| compound | symmetry | system | theory | remark | ω_max(Γ) [cm-1] | experiment |
|---|---|---|---|---|---|---|
| chalcopyrite CuGaTe₂ | - | +1.5% axial strain in the [110] direction | r2SCAN meta-GGA | without LO-TO splitting | 204 | - |
| CMo₂ | P3̄m1 | (101̄0) in-plane biaxial strain of -0.75% | HSE06 hybrid DFT | without LO-TO splitting | 645 | - |
| Cs₂ZnCl₄ | I4/mmm | - | r2SCAN meta-GGA | without LO-TO splitting | 228 | - |
| Mn₂Sn | I4/mmm | - | PET-OMat-S (machine-learned potential) | without LO-TO splitting | 214 | - |
| MoIn2SbO8 | Cmmm | - | DFT (PBEsol) | not the ground state; without LO-TO splitting | 763 | - |
| Mg3Cd3Se5Te | P3m1 | -2.4% uniaxial strain along [0001], other dimensions held | HSE06 hybrid DFT | without LO-TO splitting | 317 | - |
| RuRh2Al3 | P4/mmm | - | DFT (PBEsol) | without LO-TO splitting | 397 | - |
| CsCl-type FeSi | - | at 6 GPa | PET-OMAD-S (machine-learned potential) | without LO-TO splitting | 344 | FeSi (cubic, P213) at ambient pressure: highest zone-centre phonon = 466 cm⁻¹ (single crystal, 20 K, infrared reflectivity with Kramers-Kronig analysis) |
| Sc₆TaNbO₂ | Fm3̄m | - | DFT (PBEsol) | without LO-TO splitting | 421 | - |
| InPOTeSe₂ | P1 | - | r2SCAN+D3(BJ)-ATM | without LO-TO splitting | 992 | - |
| ZrRhPdAl | I4̄m2 | - | DFT (PBEsol) | without LO-TO splitting | 309 | - |
| HfSeH2 | R3m | - | BLYP | without LO-TO splitting | 1319 | - |
| W4S3Se5 | P3m1 | +1.2% biaxial strain in the (0001) plane | r2SCAN+D3(BJ) | without LO-TO splitting | 417 | - |
| AgAlS2 | P3m1 | - | MACE-MPA-0+D3(BJ) (machine-learned potential) | without LO-TO splitting | 410 | - |
| SrPdAuSi2 | I-4m2 | -1.2% uniaxial strain along [110] | MACE-MPA-0 (machine-learned potential) | without LO-TO splitting | 315 | - |
| Ba₂CdWO₆ | I4/m | - | DFT-LDA | without LO-TO splitting | 834 | Ba2CdWO6 (Fm-3m): highest zone-centre phonon = 845 cm⁻¹ (powder, Raman) |
| SnPbSi2O8 | Cmm2 | - | PET-MAD-S 1.6 (machine-learned potential) | without LO-TO splitting | 844 | - |
| ordered Cd₀.₈Mg₀.₂Te | R3m | - | DFT (PBEsol) | without LO-TO splitting | 261 | - |
| NiGe | Pmmn | same cell size and shape as NiSi | HSE06 hybrid DFT | without LO-TO splitting | 334 | - |
| AgSn₂ | R3̄m | - | DFT (PBEsol) | without LO-TO splitting | 122 | - |
| LaCu2Al3 | P6/mmm | - | HSE06 hybrid DFT | without LO-TO splitting | 401 | - |
| RuRh₂Ag | P4/mmm | - | MACE-MPA-0 (machine-learned potential) | without LO-TO splitting | 173 | - |
| MgCd₂HgSe₄ | Amm2 | - | DFT (PBEsol) | without LO-TO splitting | 274 | - |
| Cd₂Hg₂SeS₂Te | Pm | +2% axial strain in the [010] direction | Stillinger-Weber (force field) | without LO-TO splitting | 353 | - |